Simulation summary

| crystal | symmetry | case | functional | remark | result | measured |
|---|---|---|---|---|---|---|
| NiZnInSb | #156 | (11-20) slab, 8.5 Å film | LDA | doubtful: it includes the strain energy of another functional's geometry | surface energy 1.07 J m-2 | - |
| YCo2Ge2 | I4/mmm | - | PBEsol | - | unit cell dimension a 3.899 Å; c 10.02 Å; density 7.676 g/cc; mean NN distance 2.450 Å; smallest interatomic separation 2.303 Å | a = 3.97, c = 10.06 Å (ThCr2Si2-type tetragonal, 300 K, powder x-ray diffraction) |